DFT results

* Ag7 In12 Sr2 (space group P-6, no. 174): r²SCAN average Bader charge of Sr 1.41 e, average Bader charge of Ag -0.62 e, average Bader charge of In 0.12 e
* C2H8BrN (space group C2/c): r2SCAN+rVV10 atomic volume 10.1 Å³/atom [measured: volume = 10.53 Å³/atom (diffraction)]
* Ti2CoAg (space group P4/mmm): r²SCAN ΔHf -0.11 eV per atom
* La1 Pt2 Ti1 Zn1 (space group I-4m2, no. 119): r²SCAN Pt–Zn nearest-neighbor distance 2.60 angstrom, Ti–Pt nearest-neighbor distance 2.60 angstrom, La–Pt nearest-neighbor distance 3.19 angstrom
* As4 Hf1 Y3 (space group Cmmm, no. 65): r²SCAN electric field gradient Vzz at Hf -2.77 ×10²¹ V/m², η of the EFG at Hf 0.94, size of the Hf NMR quadrupolar coupling CQ 226 MHz, highest nuclear quadrupole resonance frequency of hafnium 43.9 MHz
* VMn2Ir (space group Fm-3m): r²SCAN μ_V -2.24 μB, μ_Mn 3.34 μB, μ_Ir 0.30 μB
* Ce2PoO2 (space group I4/mmm): HSE06 calculated smallest direct gap 2.45 eV
* Bi1 Co2 In1 Nb2 (space group I-42d, no. 122): r²SCAN atomic volume 17.9 Å³/atom
* rock-salt YS (space group Fm-3m, no. 225): r²SCAN number of 4d electrons per yttrium atom in filled states 2.2, number of 3p electrons per sulfur atom in filled states 4.6, sulfur 3p band centre (filled states only, Fermi level at zero) -5.61 eV
* RaHgAs2O7 (space group P-1): r²SCAN electric field gradient Vzz at Ra 16.7 ×10²¹ V/m², η of the EFG at Ra 0.87
* Cs2GdTmS4 (space group P-3m1): r2SCAN+rVV10 ΔHf -2.16 eV per atom
* Al1 Cu1 Ga2 La1 (space group I-4m2, no. 119): r²SCAN product of resistivity and electron mean free path along the least favourable axis 24.9 ×10⁻¹⁶ Ω m²
* O1 Sb1 Sc4 Sn1 (space group Cmcm, no. 63): r²SCAN ⟨V_Bader⟩(Sc) 12.4 Å³, ⟨V_Bader⟩(Sn) 39.5 Å³, ⟨V_Bader⟩(Sb) 39.1 Å³, ⟨V_Bader⟩(O) 12.6 Å³
* Fr2SiS4 (space group C2/m): r2SCAN+rVV10 shifted to the HSE06 gap refractive index n (λ → ∞) 1.99, electronic part of the relative permittivity (εel) 3.97, refractive index at a wavelength of 589 nm 2.06, Δn (long-wavelength limit) 0.228, optical anisotropy Δn (589 nm) 0.268, νd 21
* Mg3ZnIn (space group C2/m): r²SCAN 400–700 nm absorption cross section per volume of a sphere in water in the small-particle limit 4.9 μm²/μm³, 700–1350 nm absorption cross section per volume of a sphere in water in the small-particle limit 1.7 μm²/μm³
* Ca1 Mg6 Zn2 (space group P4/mmm, no. 123): r²SCAN unscreened Drude plasma frequency ħω_p 6.85 eV, smallest principal value of unscreened ħω_p 6.67 eV, lowest plasmon frequency 11.10 eV, plasmonic figure of merit −ε′/ε″ at 633 nm 1.5, solar absorptance αs (opaque) 16 %, T_vis of a 10 nm film 23 %
* Cu2 Ho2 In1 (space group P4/mbm, no. 127): r²SCAN C11 123 GPa, C12 60.6 GPa, C13 63.5 GPa, C33 108 GPa, C44 46.2 GPa, C66 34.1 GPa
* C18H6Br2N2O2 (space group P2_1/c, no. 14): r2SCAN+rVV10 size of the N NMR quadrupolar coupling CQ 4.97 MHz, highest nuclear quadrupole resonance frequency of nitrogen 4.21 MHz, electric field gradient Vzz at Br 73.7 ×10²¹ V/m², η of the EFG at Br 0.13, size of the Br NMR quadrupolar coupling CQ 550 MHz, highest nuclear quadrupole resonance frequency of bromine 276 MHz
* Ga3 Pd2 (space group P-3m1, no. 164): r²SCAN interband ε2 at 3 eV 15, interband ε2 at 5 eV 6.1
* In5 La4 S13 (space group Pbam, no. 55): r²SCAN PDOS(EF) of lanthanum 5d orbitals per eV per atom of La 0.15, PDOS(EF) of lanthanum 4f orbitals per eV per atom of La 0.036, PDOS(EF) of indium 5s orbitals per eV per atom of In 0.18, PDOS(EF) of indium 5p orbitals per eV per atom of In 0.034, PDOS(EF) of sulfur 3p orbitals per eV per atom of S 0.048
* Ir1 Pt2 Se6 (space group C2/m, no. 12): r2SCAN+rVV10 C46 19.4 GPa
* Cu2 Sr1 (space group P6/mmm, no. 191): r²SCAN number of 3d electrons per copper atom in filled states 9.9, copper 3d band centre (filled states only, Fermi level at zero) -2.97 eV
* MgCu4Ge (space group F-43m): r²SCAN optical reflectivity R at 450 nm 62 %, optical reflectivity R at 550 nm 64 %, optical reflectivity R at 633 nm 73 %, optical reflectivity R at 650 nm 74 %
* Co3 Sn2 Ti2 (space group R3m, no. 160): r²SCAN atomic volume 15.2 Å³/atom